Calculated properties

PBEsol gives the InGaAl2Sb4 (11-20) surface (space group #160) (slab thickness = 11.0 Å) an electron affinity of 4.2 eV.
PET-OMAD-S (machine-learned potential) predicts that HgPb2Sn (space group #8) (remark: doubtful) has a volume of 27 Å³/atom.
Stillinger-Weber (force field) predicts that CdZn4S4Te (space group #160) (remark: without LO-TO splitting) has a highest zone-center phonon frequency of 447 cm-1.
PBEsol gives CoPd (space group P4/mmm) a net magnetic moment of 1.1 μB/atom. Measurements on CoPd (alloy, Fm-3m) find a saturation moment per atom of 1.165 μB (magnetic induction).
PBE gives Bi2FeAlO6 (space group #146) a volume of 12 Å³/atom.
PBEsol gives the γ-CuI (110) surface (space group #216) (slab thickness = 4.2 Å) an ionization energy of 4.6 eV. As measured, CuI (F-43m) has an ionisation energy of 5.2 eV.
SCAN predicts that a neutral Ta-on-W antisite defect in TaWTe4 (space group #187) (24-atom cell, μ_i = μ_i(pure element)) (remark: doubtful: it includes the strain energy of another functional's geometry) has a formation energy of -0.9 eV.
r2SCAN gives Fe substituting for Ir in Ru3Ir (space group P-3m1) (25% Fe) a net spin moment of the cell of 2.556 μB, a largest spin moment on one atom of 2.953 μB, a density of states within about 0.4 eV of the Fermi level of 0.871 states/eV per atom and a spin polarisation near the Fermi level of -3.83 %.
rigid-ion Morse (force field) predicts that the Al2GeSiO7 (010) surface (space group #8) (slab thickness = 3.9 Å) (remark: doubtful: the cell's symmetry or starting geometry may have kept it from a lower structure) has a surface energy of 2.7 J/m2.
WC gives the ZrWC2 (11-20) surface (space group #187) (slab thickness = 6.1 Å) (remark: doubtful: it includes the strain energy of another functional's geometry) a surface energy of 2.8 J/m2.
LDA gives a Ti dopant on a Nb site in Heusler NbRu2Al (1 of 8 replaced) (remark: doubtful: it includes the strain energy of another functional's geometry) a substitution energy of -0.8 eV.
PET-OMat-S (machine-learned potential) gives In2Ga2P3As (space group #38) an elastic Debye temperature of 316.1 K.
PBEsol+D3(BJ) gives a Br dopant on a Se site in beta-GaSe (space group #194) (+2.4% biaxial strain in the (0001) plane, 1/16 doping) a theoretical gap between filled and empty levels of 0.000 eV.
PBE gives a thin film exposing the (100) face of CoCuAl (thickness ≈ 7 Å) (remark: doubtful) a theoretical band gap of 0.0 eV.
LDA gives a thin film exposing the (100) face of CoFe (thickness ~8 Å, Pt replacing the outermost Fe atoms) (remark: doubtful) a spin polarisation near the Fermi level of -71.33 %.
SevenNet-l3i5+D3(BJ) (machine-learned potential) gives GaS (space group #186) a formation energy of -0.7 eV/atom. In the lab, GaS (P63/mmc) shows a formation enthalpy of -209.2 kJ/mol (298.15 K).